Calculated properties

Within DFT (r2SCAN), Pr4Si5Zn3 (space group P-6m2) is found to have an energy relative to competing phases of 4 meV/atom and a density of states at the Fermi level of 0.34 per eV per atom. Within DFT (r2SCAN), Ba2KNb2O12RbTi2 (space group Pm) is found to have an εs of 35.8. HfN5NbZn3 (space group P21) (temperature: 300) was studied in hybrid DFT (HSE06), where its largest principal value of the lattice thermal conductivity tensor at 300 K (HSE06, phonon BTE) equals 15.99 W m⁻¹ K⁻¹, its isotopically pure mean κL at 300 K (HSE06, BTE) equals 15.07 W m⁻¹ K⁻¹, its four-phonon scattering rate normalized to the total rate for heat-carrying phonons at 300 K (BTE at the HSE06 level) equals 4.0 %, its mean free path above which phonons carry half of the heat at 300 K (Boltzmann transport, HSE06) equals 155.4 nm, its HSE06 lattice thermal conductivity in the a direction at 300 K from the phonon BTE equals 15.97 W m⁻¹ K⁻¹ and its κph,b (300 K, HSE06 BTE) equals 15.15 W m⁻¹ K⁻¹. Within Boltzmann equation in r2SCAN+U, CuNa2O2 (space group Immm) (temperature: 300) is found to have a mean fractional phonon linewidth ⟨Γ/ω⟩ at T = 300 K from r²SCAN+U of 2.4 % and a coherence fraction κC/κL at 300 K (r2SCAN+U, BTE) of 1.70 %. Within r2SCAN+rVV10, DyHS (space group P63/mmc) is found to have a G of 80 GPa and a Young modulus of 190 GPa. Nb3O6Y (space group P63/mcm) was studied in DFT (r2SCAN), where its volume equals 12.8 Å3/atom. Within DFT (r2SCAN), H7In6O14Sn (space group P1) is found to have a volume of 10.1 Å3/atom. a Co7Pt6(02-21) slab (space group R-3m) was studied in DFT (r2SCAN), where its γ_surf equals 1.97 J/m^2. CdSiP2 (space group I-42d) was studied in DD-r2SCANH with spin-orbit coupling, where its theoretical band gap equals 2.09 eV. Experiment gives it a band gap of 2.2 eV (chalcopyrite, 298 K). Ca2O8Ti3 (space group R-3m) was studied in r2SCAN+rVV10, where its volume equals 12.2 Å3/atom. Within DFT (r2SCAN), Ga2Ni3Si (space group P6/mmm) is found to have a mass per unit volume of 7.05 g/cc, an energy relative to competing phases of 122 meV/atom, an energy of cohesion of 4.38 eV/atom and a density of states at the Fermi level of 0.49 per eV per atom. Ge4RbTe4Ti4 (space group Cmmm) (spin-orbit: if heavy) was studied in the bands' velocities (r2SCAN, with PBEsol's spin-orbit correction), where its ωp (r2SCAN + SOC correction, if any) equals 2.63 eV. Within phonons alone in PBEsol, at 300 K, Be4Ge3Hf3LuSi (space group P-6m2) is found to have an electron mean free path λ (300 K) of 13.7 nm. Ba2ZrSbO6 (space group R3) was studied in r2SCAN with independent particles and HSE06's gap, where absorption reaches 1 per μm (remark: by direct transitions alone, 0.11 eV above the indirect gap), where its threshold energy hν for an absorption coefficient of 1 per micron equals 3.29 eV. Al9Sc2Y (space group P63/mmc) was studied in DFT (r2SCAN), where its mass per unit volume equals 3.28 g/cc, its energy relative to competing phases equals 32 meV/atom, its energy of cohesion equals 4.16 eV/atom and its density of states at the Fermi level equals 0.33 per eV per atom. Within DFT (PBEsol), the (010) surface of SiO2 (space group Cc) is found to have a γ_surf of 1.21 J/m^2. Measurements on SiO2 (phase not stated) find a mean surface energy of 0.287 J/m² (surface free energy in vacuo). FK2Nb3O8Sn (space group Cm) was studied in DFT (r2SCAN), where its theoretical band gap equals 0.00 eV. Within DFT (r2SCAN), CsAg3S2 (space group P-3m1) is found to have a mass per unit volume of 4.59 g/cc, an energy relative to competing phases of -24 meV/atom and an energy of cohesion of 3.07 eV/atom. The (10-10) surface of InSnBi (space group P63/mmc) was studied in r2SCAN+rVV10, where its vacuum work function equals 4.05 eV. Within DFT (r2SCAN), Ga3N16P3Si6 (space group P1) is found to have a bulk modulus of 221 GPa. BiRhTe (space group P213) (temperature: 600, bands: hse06, carriers: electrons, doping: 19) was studied in strained cells' stresses (r2SCAN), where its longitudinal modulus used as AMSET input equals 182 GPa. delafossite LaCuO2 (space group R-3m) was studied in DFT (PBEsol), where its EST (electron, polaron equations) equals 0.17 eV, its depth of the electron polaron eigenvalue below the CBM from the polaron equations equals 0.97 eV, its self-trapped electron radius r_rms equals 3.0 Å and its maximum atomic displacement around the self-trapped electron equals 0.390 Å. Bi12Br4LaSr15 (space group Im-3m) was studied in DFT (r2SCAN), where its phonon-limited resistivity at 300 K along the most conductive direction (r2SCAN) equals 85.72 μΩ-cm, its maximum-to-minimum directional resistivity ratio from the r²SCAN functional equals 1.00, its Ziman resistivity ρe-ph at T = 77 K (r²SCAN) equals 19.77 μΩ-cm, its temperature coefficient of the phonon-limited resistivity at 300 K in r2SCAN equals 0.339 % per K, its electron transport lifetime τtr at 300 K (Drude model, r2SCAN) equals 12.0 fs and its intraband plasma energy at the r2SCAN level equals 2.18 eV. Within DFT (r2SCAN), YScTi2B8 (space group P6/mmm) (spin-orbit: if heavy) is found to have a minimum over directions of the phonon-limited resistivity ρ at 300 K (r2SCAN, with SOC correction if any) of 7.40 μΩ-cm, a ρ_max/ρ_min over directions (r2SCAN, SOC-corrected where applicable) of 1.67, an electron-phonon resistivity at 77 K in the Ziman approximation of 0.32 μΩ-cm, a (1/ρ)(dρ/dT) of the phonon-limited resistivity at 300 K in r2SCAN with any SOC correction of 0.532 % per K, a Drude momentum relaxation time of electrons at 300 K in r2SCAN, with any spin-orbit coupling correction included of 22.5 fs and an ωp (r2SCAN + SOC correction, if any) of 5.04 eV. O4SnTi (space group P-421m) was studied in hybrid DFT (HSE06), where its volume equals 11.2 Å3/atom. Within r2SCAN+rVV10, Br4ILiO4W2 (space group P-1) is found to have a mass per unit volume of 5.37 g/cc and an energy of cohesion of 4.62 eV/atom. an AlAsGe2Si2(0001) slab (space group P3m1) was studied in DFT (r2SCAN) (remark: may be polar), where its γ_surf equals 1.44 J/m^2. Within HSEsol, As4Li3TaZn2 (space group I-42m) is found to have a magnetization M of 0.00 Bohr magnetons per atom. Within r2SCAN+U, Cu3Na2O12Se4 (space group P-1) (remark: the magnetic order is undecided) is found to have a magnetization M of 0.05 Bohr magnetons per atom. BaF5Pd (space group C2/c) was studied in HSE06 with independent particles, at long wavelengths, where its static-limit birefringence Δn(0) at the HSE06 independent-particle level equals 0.399 and its independent-particle refractive index n(λ → ∞) from the HSE06 band structure equals 1.83. CrO12Sr4V3 (space group Cmmm) was studied in r2SCAN+U, where its wavenumber of the softest optical phonon equals 71 1/cm. Within DFT (r2SCAN), WC-type MoN (space group P-6m2) is found to have a volume of 10.1 Å3/atom. Experimentally, MoN (P63mc) has a volume of 10.01 Å³/atom (diffraction).